FeRuAu2O8 [No. 82] | LDA (remark: doubtful: it includes the strain energy of another functional's geometry) | ΔH_f: -0.68 eV atom⁻¹
TaWCo3Cu [No. 160] | SOGGA11 | ΔH_f: 0.05 eV atom⁻¹
CdBr2, sheet | HSE06 | calculated E_g^dir: 4.289 eV
C4H6N6O3 [No. 15], at 2 GPa | r2SCAN+D3(BJ) | orientationally averaged effective hole mass (harmonic average): 3.559 m_0
Cs2SnBrCl3I2 [No. 39] | HSE06 | ΔH_f: -1.40 eV atom⁻¹
CoAu2Ni2 [No. 107] | HSE12 | calculated VBM–CBM gap: 0.00 eV
Mo6C5 [No. 12] | r2SCAN | V/N: 11.4 Å³ per atom
Ba2LaRuO6 [No. 148], +0.8% uniaxial strain along [1-100] | SevenNet-l3i5 (machine-learned potential) | V/N: 16.2 Å³ per atom [observed: unstrained Ba2LaRuO6 (P-1): volume 15.59 Å³/atom (diffraction)]
SnSe2 [No. 166] | vdW-DF3-opt2 | ΔH_f: -0.32 eV atom⁻¹ [observed: SnSe2 (P-3m1): formation enthalpy -125 kJ/mol (298 K)]
zinc-blende FeN [F-43m] | PBEsol+DMFT | largest local d moment surviving at long times in the paramagnet: 0.270 μB | maximum instantaneous local moment of a d shell: 1.808 μB | quasiparticle mass enhancement 1/Z: 1.393
TiMnCo4 [No. 216] | PBEsol | B_0: 189 GPa
Pd6CuAu [No. 10] | PBEsol | V/N: 14.5 Å³ per atom